First-principles data

1. Ir4CoAl5 (space group P4/mmm), +2.4% biaxial strain in the (001) plane, other dimensions held: r²SCAN (remark: doubtful: two programs disagree under PBEsol) energy relative to the unstrained structure 24.41 meV per atom
2. CuLa₂Pd₂ (space group C2/m): PET-MAD-S 1.6 (machine-learned potential) mean atomic volume 23 A^3/atom
3. IrMo₃PtRu (space group Amm2), under 4 GPa: r²SCAN longest Pt–X distance (X = first-shell neighbor) 2.830 Å, volumetric change -1.274 %
4. C₂GeN₄ (space group Pn-3m): SCAN+rVV10 mean atomic volume 23 A^3/atom
5. B₄Fe₂Ti (space group Immm), in the unit cell of TiIr₂B₄: r²SCAN (remark: doubtful) density of states N(E) averaged over approximately E_F ± 0.2 eV 0.340 states/eV per atom
6. Ge₃Se₂SnTe₂ (space group R3m), [1-100] axis strained by -2.25%, remaining dimensions unchanged: LDA calculated E_g^dir 0.456 eV
7. ScZr2Au3Al3 (space group Amm2), +2% biaxial strain in the (001) plane, other dimensions held: PBEsol density of states N(E) averaged over approximately E_F ± 0.2 eV 0.445 states/eV per atom, energy relative to the unstrained structure 13.12 meV per atom, mean biaxial stress (tension positive) 5.519 GPa
8. CsKPb₂Tl₂ (space group P4mm): r²SCAN density ρ 6.877 g/cc, mean NN distance 3.382 Å, a 5.116 Å, length of lattice vector c 9.179 Å, mean bond length between the Tl site and its 4 nearest neighbours 3.189 Å
9. Au₃Hf₈Ni (space group P4/mmm): PET-OMat-S (machine-learned potential) softest optical mode frequency at q = 0 (negative if unstable) 29.43 cm-1
10. Ga₂N₄ScY (space group Pmm2): HSE06 a 3.393 Å, b-axis length 6.813 Å, length of lattice vector c 4.742 Å, density ρ 4.989 g/cc, mean NN distance 2.036 Å
11. WAg5Zn4 (space group P4/mmm): HSEsol density of states N(E) averaged over approximately E_F ± 0.2 eV 0.292 states/eV per atom
12. Al₃Hf₂Ru (space group P6₃/mmc), [11-20] axis strained by +3.6%, remaining dimensions unchanged: r²SCAN density of states N(E) averaged over approximately E_F ± 0.4 eV 0.691 states/eV per atom, energy relative to the unstrained structure 16.14 meV per atom, uniaxial tensile stress (negative in compression) 8.331 GPa
13. CaCl₆Cr (space group R-3): PBEsol bulk modulus 25 GPa
14. SrPbZn2O2S2 (space group P3m1), +2.4% uniaxial strain along [11-20]: HSE06 calculated electronic band gap 3.3 eV
15. Fe5Ga4Si (space group P4/mmm): PBEsol formation enthalpy -0.2 eV atom⁻¹
16. BGaIn₂N₄ (space group I-42m): MS1 mean atomic volume 12 A^3/atom
17. Al₂InN₄Sc (space group C2/m): HSE06+BSE refractive index at λ = 589 nm from the Bethe–Salpeter equation 2.677
18. BGa₃InSb₅ (space group R3m): PBEsol formation enthalpy 0.1 eV atom⁻¹
19. As₂MgSn₂ (space group Cmc2₁): PBEsol density ρ 5.648 g/cc, mean NN distance 2.768 Å, a 4.387 Å, b-axis length 16.23 Å, length of lattice vector c 6.798 Å, average first-shell bond length around the As site 2.917 Å
20. Al₃Rh₂ (space group I4/mmm): PBEsol formation enthalpy -0.9 eV atom⁻¹
21. GaPd (space group Pm-3m): HSE06 mean atomic volume 15 A^3/atom [measured: GaPd (P213): volume 14.68 Å³/atom (295 K, diffraction)]
22. Ge₅Sn (space group Cm): r²SCAN (remark: doubtful: the cell may not be fully relaxed) mean atomic volume 25 A^3/atom
23. Hf3Mo2C3N2 (space group I4/mmm): r²SCAN density of states N(E) averaged over approximately E_F ± 0.2 eV 0.411 states/eV per atom
24. Pr2Zr2O5S2 (space group I4/mmm), at 5 GPa: HSE06 net magnetization 0.4 Bohr magnetons per atom